Calculated properties

Q: What does LDA give for SrAl2Si2O8 (P-3)?
A: The calculated band gap Eg is 4.90 eV.

Task: estimate the r2SCAN+SOC result for CdSe₃TeZn₃ (Cm) (+3% uniaxial strain along [001]).
Answer: calculated band gap Eg 0.61 eV

Task: estimate the HSE06 result for CsIO₃ (R3m) (remark: doubtful: two programs disagree under PBEsol).
Answer: calculated band gap Eg 4.56 eV
When it is measured, the band gap is 4.2 eV (powder).

Task: estimate the HISS result for Ba₂MnO₆Zr (Fm-3m) (remark: not the ground state).
Answer: calculated band gap Eg 3.80 eV

Q: What does PBE0 give for CaO₈Zn₇ (P3m1) (+1.5% biaxial strain in the (10-10) plane)?
A: The calculated band gap Eg is 3.42 eV.

Q: What does MS1 give for Ba4SiGeO8 (Pmn21)?
A: The calculated band gap Eg is 4.96 eV.

Q: What does DD-RSH-CAM give for AsIrSe (P2₁3)?
A: The calculated band gap Eg is 2.11 eV.

Q: What does HSE06 give for 4H-SZn?
A: The calculated band gap Eg is 3.29 eV.
In the lab, it shows a band gap of 3.85 eV (4H).